Calculated properties

1. alpha-Cu2V2O7(0 1 0) surface, 5.1 Å slab: r2SCAN+D3(BJ) (remark: not the ground state) largest local spin magnetic moment μ_spin 0.627 Bohr magnetons
2. gadolinium yttrium oxide Gd3YO6 (#148): PBEsol+SOC (remark: doubtful) largest local spin magnetic moment μ_spin 6.739 Bohr magnetons, largest absolute orbital contribution to an atom's magnetic moment 0.016 Bohr magnetons
3. Fr2CuF5 (P4/mmm): r2SCAN+D3(BJ) (remark: doubtful: a reported test of magnetic order or of stability may not show what is said of it) largest local spin magnetic moment μ_spin 1.147 Bohr magnetons
4. LiRaFeF6 (P312), (11-20) surface, 10.6 Å film: HISS largest local spin magnetic moment μ_spin 4.312 Bohr magnetons
5. La2Si2O7 (#1), fluorine atom occupying an oxygen lattice site (F_O) (site 11 of 14), 1 out of 28: DFT (PBEsol) largest local spin magnetic moment μ_spin 0.087 Bohr magnetons
6. nickel tantalum oxide NiTaO4 (#109): r2SCAN meta-GGA largest local spin magnetic moment μ_spin 0.990 Bohr magnetons
7. sodium chromium selenide NaCrSe2 (#160), (11-20) facet, 5.6 Å slab: r2SCAN meta-GGA largest local spin magnetic moment μ_spin 3.247 Bohr magnetons
8. sodium magnesium copper fluoride NaMgCuF6 (#149): r2SCAN+rVV10 largest local spin magnetic moment μ_spin 1.230 Bohr magnetons
9. barium chromium oxide Ba5Cr5O14 (#164): r2SCAN+rVV10 (remark: not the ground state) largest local spin magnetic moment μ_spin 2.376 Bohr magnetons [experiment: ordered moment 2.1 μB (5-layer polytype, for Cr, 5 K, neutron powder diffraction)]
10. Rb12Zn6PTe11 (P1): r2SCAN meta-GGA largest local spin magnetic moment μ_spin 0.447 Bohr magnetons
11. magnesium lanthanum molybdenum oxide MgLa2MoO6 (#148): HSE06 hybrid DFT largest local spin magnetic moment μ_spin 1.605 Bohr magnetons
12. gallium nickel antimonide Ga15NiSb16 (#217): r2SCAN meta-GGA (remark: doubtful: the moment doesn't fit the electron count, so bands are partly filled on this k-mesh) largest local spin magnetic moment μ_spin 0.899 Bohr magnetons
13. CaCoF4 (I41/a): r2SCAN meta-GGA largest local spin magnetic moment μ_spin 2.650 Bohr magnetons
14. VRe2O8 (P-3m1): r2SCAN+rVV10 largest local spin magnetic moment μ_spin 2.188 Bohr magnetons
15. Na4NiTeO6 (#2): r2SCAN meta-GGA largest local spin magnetic moment μ_spin 1.666 Bohr magnetons
16. barium gadolinium oxide BaGdO3 (#167), (10-10) facet, 5.3 Å slab: HSE06 hybrid DFT largest local spin magnetic moment μ_spin 6.745 Bohr magnetons
17. Cs4CrTe4 (I-42m), (110) surface, 5.3 Å film: DFT (PBEsol) largest local spin magnetic moment μ_spin 2.269 Bohr magnetons
18. V2SiO5 (#141): LDA+U largest local spin magnetic moment μ_spin 1.895 Bohr magnetons
19. BaIrSbO6(11-20) surface (#149), 10.6 Å slab: HISS largest local spin magnetic moment μ_spin 0.602 Bohr magnetons
20. manganese platinum oxide MnPt3O8 (#166): r2SCAN meta-GGA (remark: not the ground state) largest local spin magnetic moment μ_spin 2.981 Bohr magnetons
21. calcium manganese selenide Ca5MnSe6 (#12): DFT (PBEsol) largest local spin magnetic moment μ_spin 4.465 Bohr magnetons
22. CrSCl (#59): HSE12 largest local spin magnetic moment μ_spin 2.958 Bohr magnetons
23. beryllium vanadium oxide BeV2O6 (#5), neutral beryllium interstitial (Be_i), 36 atoms per supercell: HSE06 hybrid DFT (remark: doubtful: differences from other cells or methods may come from unequal k-meshes, smearings or other settings) largest local spin magnetic moment μ_spin 0.774 Bohr magnetons
24. tungsten molybdenum chromium nitride W2MoCrN4 (#189): HSE06 hybrid DFT (remark: doubtful) largest local spin magnetic moment μ_spin 2.306 Bohr magnetons
25. La2NiPtO6 (C2/m): DFT (PBEsol) (remark: not the ground state) largest local spin magnetic moment μ_spin 1.435 Bohr magnetons
26. platinum nickel oxide PtNi3O6 (#146): r2SCAN meta-GGA largest local spin magnetic moment μ_spin 1.606 Bohr magnetons
27. rubidium ruthenium fluoride RbRuF6 (#166): r2SCAN+D3(BJ)-ATM largest local spin magnetic moment μ_spin 1.825 Bohr magnetons
28. yttrium lead nitride Y15PbN16 (#229): SCAN (remark: doubtful) largest local spin magnetic moment μ_spin 0.076 Bohr magnetons
29. wurtzite MnSe: PBEsol+U (remark: not the ground state) largest local spin magnetic moment μ_spin 4.595 Bohr magnetons
30. Co4InO8 (F-43m), (001) surface, 4.1 Å film: HSE12 (remark: doubtful: differences from other cells or methods may come from unequal k-meshes, smearings or other settings) largest local spin magnetic moment μ_spin 1.595 Bohr magnetons
31. Zn2Ge3O8, (100) film, thickness t ≈ 10 Å (ordered-cell indices), Cu substitution at the outermost Zn sites: DFT (PBEsol) largest local spin magnetic moment μ_spin 0.551 Bohr magnetons
32. KCeSiS4 (#11): r2SCAN meta-GGA largest local spin magnetic moment μ_spin 0.989 Bohr magnetons